Computed values

orthorhombic Th3Ru in #63; r²SCAN; total magnetic moment per atom: 0.00 μB per atom
orthorhombic BaSrSnSeS3 in #40; r2SCAN+rVV10; E_form: -1.64 eV per atom
TlOH·H2O in Pc; rev-vdW-DF2; density ρ: 5.64 g/cm3; decomposition energy (negative if stable): 7 meV per atom
monoclinic Ga2Te3 in #9; an independent-particle absorption spectrum (r2SCAN, shifted to HSE06's gap); birefringence at 589 nm: 0.365; real refractive index (589 nm): 3.85; theoretical optical absorption edge minus bandgap: 0.37 eV
tetragonal Bi3O2S2Cl in #107; r2SCAN+D4; CBM effective mass: 0.23 m₀
Ag2GaAl2 in I4/mmm; r2SCAN+rVV10; total magnetic moment per atom: 0.00 μB per atom
tetragonal ErNb4C5 in #87; r²SCAN; density ρ: 8.39 g/cm3; decomposition energy (negative if stable): 29 meV per atom; electronic DOS g(EF): 0.30 per eV per atom
tetragonal Y2InGe2 in #127; r²SCAN; density ρ: 6.37 g/cm3; decomposition energy (negative if stable): -2 meV per atom; electronic DOS g(EF): 0.44 per eV per atom
monoclinic Ti2GeO6 in #12; r²SCAN; density ρ: 4.63 g/cm3; decomposition energy (negative if stable): 44 meV per atom; E_coh: 6.15 eV per atom
orthorhombic LuF3 in #62; r²SCAN; E_form: -4.39 eV per atom; vs measured: formation enthalpy = -1701 kJ/mol (298 K)
orthorhombic PbI2 in #62; r2SCAN+rVV10; mean atomic volume: 38.2 Å3/atom; vs measured: PbI2 (R-3m): volume = 41.84 Å³/atom (diffraction)
LaNbO4 in I41/a; r²SCAN; ε∞: 4.33; lowest optical phonon frequency ω_opt(Γ): 88 cm⁻¹; maximum zone-center phonon frequency with LO-TO splitting: 822 cm⁻¹